Formula & Symmetry & Case & Functional & Remark & Highest phonon wavenumber at q = 0 (without LO–TO splitting) [cm⁻¹] & experiment \\
\hline
tetragonal Cu$_4$BP & P4/mmm & - & DFT (PBEsol) & without LO-TO splitting & 454 & - \\
tetragonal CaSn$_2$Sb & P4/mmm & - & SOGGA & without LO-TO splitting & 189 & - \\
orthorhombic BaCa$_2$Zn$_2$ & Cmmm & - & HSE12s & without LO-TO splitting & 166 & - \\
Mo3WO12 & Cm & +2.4% biaxial strain in the (001) plane & DFT (r2SCAN) & without LO-TO splitting & 1022 & - \\
monoclinic Mg$_3$Nb$_2$O$_8$ & C2/m & -1.5% uniaxial strain parallel to [001] & DFT (PBEsol) & without LO-TO splitting & 844 & - \\
low quartz (silica) & - & - & DFT (r2SCAN) & without LO-TO splitting & 1167 & highest zone-centre phonon 1157 cm⁻¹ (1.5 K, infrared reflectivity fit) \\
rhombohedral Mg$_3$HgS$_2$Se$_2$ & R3m & - & DFT (PBEsol) & without LO-TO splitting & 365 & - \\
tetragonal BaMg$_2$AgZn & I4mm & - & DFT (PBEsol) & without LO-TO splitting & 224 & - \\
tetragonal MgHgC$_4$N$_4$S$_4$ & I$\bar{4}$ & - & DFT (r2SCAN) & without LO-TO splitting & 2203 & - \\
tetragonal Au$_2$NiGa & P4/mmm & - & hybrid DFT (HSE06) & without LO-TO splitting & 199 & - \\
ZrIn3 & I4/mmm & -1.2% biaxial strain in the (001) plane & PET-MAD-S 1.6 (machine-learned potential) & without LO-TO splitting & 197 & - \\
monoclinic SbTe$_5$ & P2/m & - & DFT (r2SCAN) & without LO-TO splitting & 146 & - \\
tetragonal ordered Cd$_{0.5}$Zn$_{0.5}$S & P$\bar{4}$m2 & -0.8% uniaxial strain parallel to [001] & DFT (PBEsol) & without LO-TO splitting & 306 & - \\
trigonal PbGe$_7$ & P3m1 & - & DFT (PBEsol) & without LO-TO splitting & 267 & - \\
tetragonal gallium arsenate & I$\bar{4}$ & - & DFT (PBEsol) & without LO-TO splitting & 883 & - \\
tetragonal Al$_3$N$_2$P & I$\bar{4}$m2 & - & PET-OMAD-S (machine-learned potential) & without LO-TO splitting & 635 & - \\
In7P3As3Sb & R3m & - & PET-MAD-S 1.6 (machine-learned potential) & without LO-TO splitting & 324 & - \\
tetragonal titanium digermanide & I4/mmm & lattice fixed to that of MoGe$_2$ & DFT (LDA) & without LO-TO splitting & 243 & - \\
monoclinic bismuth selenobromide & P2$_1$/m & shear strain of +1.12% between the [010] and [100] directions & DFT (LDA) & without LO-TO splitting & 186 & BiSeBr (Pnma): highest zone-centre phonon 180 cm⁻¹ (film, Raman) \\
trigonal yttrium oxyselenide & P$\bar{3}$m1 & - & DFT (r2SCAN) & without LO-TO splitting & 465 & - \\
tetragonal Ni$_5$Ag & P4/mmm & lattice fixed to that of Ni$_5$Cu & EAM (force field) & without LO-TO splitting & 343 & - \\
monoclinic TlScCl$_2$F$_4$ & C2/m & - & DFT (r2SCAN) & without LO-TO splitting & 503 & - \\
tetragonal Fe$_7$Ga & I4/mmm & (110)-plane biaxial strain: +3% & DFT (r2SCAN) & without LO-TO splitting & 299 & - \\
SrW2O6 & C2/m & -1.5% biaxial strain in the (001) plane & hybrid DFT (HSE06) & without LO-TO splitting & 804 & - \\
monoclinic CdSnS$_2$ & C2/m & - & DFT (r2SCAN) & without LO-TO splitting & 246 & - \\
orthorhombic Ca$_2$Au$_4$ZnGaIn$_2$ & C222 & lattice fixed to that of Ba$_2$Au$_4$ZnGaIn$_2$ & MACE-MPA-0 (machine-learned potential) & without LO-TO splitting & 138 & - \\
CaF2-type platinum dialuminide & - & -2.4% uniaxial strain parallel to [111] & MEAM (force field) & without LO-TO splitting & 420 & - \\
trigonal Li$_2$ScO$_2$F & P$\bar{3}$m1 & - & DFT (PBEsol) & without LO-TO splitting & 606 & - \\
wolframite-type gallium tantalate & P2/c & (001)-plane biaxial strain: -1.2% & DFT (r2SCAN) & without LO-TO splitting & 858 & - \\
Ba2SrAs2 & P-3m1 & -1.5% biaxial strain in the (0001) plane & DFT (LDA) & without LO-TO splitting & 157 & - \\
tetragonal SrNbNO$_2$ & I4cm & uniaxially strained by +1% along [110], zero transverse strain & hybrid DFT (HSE06) & without LO-TO splitting & 960 & - \\
rhombohedral K$_3$SbSe$_3$ & R3m & - & DFT (PBEsol) & without LO-TO splitting & 214 & - \\